crystal & symmetry & system & experiment & theory & remark & calculated band gap [eV] \\
\hline
Hf$_2$VMo$_2$ & No. 166 & +3.6% uniaxial strain along [11-20] & - & vdW-DF3-opt2 & - & 0.0 \\
Pb$_4$AsI$_5$ & No. 12 & - & - & HSE & - & 1.3 \\
MgCd4O5 & I-4 & -2.25% uniaxial strain along [001], other dimensions held & - & PBEsol0+SOC & - & 2.3 \\
Pb$_2$AlTaO$_6$ & No. 25 & - & - & r²SCAN & - & 1.9 \\
tetragonal GeS$_2$ & No. 122 & - & GeS2 (amorphous): optical gap 3.15 eV & optB88-vdW & - & 2.5 \\
Rb2HfCl2Br4 & C2/m & - & - & mTASK & - & 4.7 \\
L12 FePd$_3$ & No. 221 & at 10 GPa & FePd3 (Pm-3m) at ambient pressure: band gap 0 eV (a metal, no gap) & r2SCAN+rVV10 & - & 0.0 \\
SnPbSi$_2$O$_8$ & No. 35 & on the lattice of SnGeSi2O8 & - & GGA-PBEsol & doubtful & 2.0 \\
ScGaAl3As5 & Imm2 & - & - & optB86b-vdW & - & 1.1 \\
SrCaSe6 & P-4 & - & - & HSE & - & 1.9 \\
MgSiN2 & I-42d & at 15 GPa & MgSiN2 (Pna21) at ambient pressure: band gap 5.6 eV (X-ray emission and absorption) & HSE & - & 4.9 \\
Au$_2$HgGeS$_2$Se$_2$ & No. 5 & - & - & r2SCAN0 & - & 3.3 \\
BaSrTi$_2$O$_6$ & No. 225 & - & BaSrTi2O6 (alloy, Pm-3m): band gap 3.46 eV (film, optical absorption edge) & HSE & - & 3.3 \\
rocksalt AlP & - & - & AlP (phase not stated): band gap 2.5 eV (indirect, at low temperature) & HSE & - & 0.0 \\
Ba$_3$Sr & No. 65 & - & - & GGA-PBEsol & - & 0.0 \\
Zr$_2$InN & No. 166 & - & - & HSE & - & 0.0 \\
TaNbN$_2$ & No. 25 & - & - & HSE12s & - & 0.0 \\
ZrSnS2Te2 & P3m1 & - & - & r2SCAN+D3(BJ) & - & 0.0 \\
3R-WS2 & R3m & +4.5% biaxial strain in the (0001) plane & unstrained WS2 (3R, R3m): optical gap 2.07 eV & rev-vdW-DF2 & - & 0.3 \\
Cu$_2$HgGeSe$_2$Te$_2$ & No. 42 & +0.8% biaxial strain in the (010) plane & - & HSE & doubtful & 0.4 \\
AlBNP & P3m1 & -1% uniaxial strain along [1-100] & - & GGA-PBEsol & - & 1.0 \\
Cd$_3$HgSTe$_3$ & No. 156 & -1.5% uniaxial strain along [11-20], other dimensions held & - & SOGGA11-X & - & 2.1 \\
Mo$_3$Al$_5$ & No. 65 & - & - & revTPSS & - & 0.0 \\
Zn$_2$SiO$_4$ & No. 121 & - & Zn2SiO4 (willemite, R-3): band gap 5.4 eV & DD-r2SCANH & - & 6.5 \\
W$_2$MoC$_2$Si & No. 8 & - & - & HSE & - & 0.0 \\
CdZn2S3 & I-4m2 & +3% biaxial strain in the (001) plane & - & GW (G0W0 from PBE) & - & 2.5 \\
Ru$_6$GeSi$_2$ & No. 189 & - & - & HSE & - & 0.0 \\
Ba$_2$LuPO$_6$ & No. 225 & - & - & HSE & - & 6.4 \\
SnGe$_3$S$_4$ & No. 6 & - & Ge0.75Sn0.25S (Pnma): band gap 1.4 eV (nanostructure, diffuse reflectance) & rVV10 & - & 1.1 \\
MgZn$_4$S$_3$Te$_2$ & No. 44 & +1% uniaxial strain along [100] & - & HSE & - & 2.0 \\
K4GaBr5 & I4 & +3% biaxial strain in the (001) plane & - & DFT-LDA & - & 3.1 \\
W3TaSe4Te4 & Pmm2 & - & - & HSE & - & 0.0 \\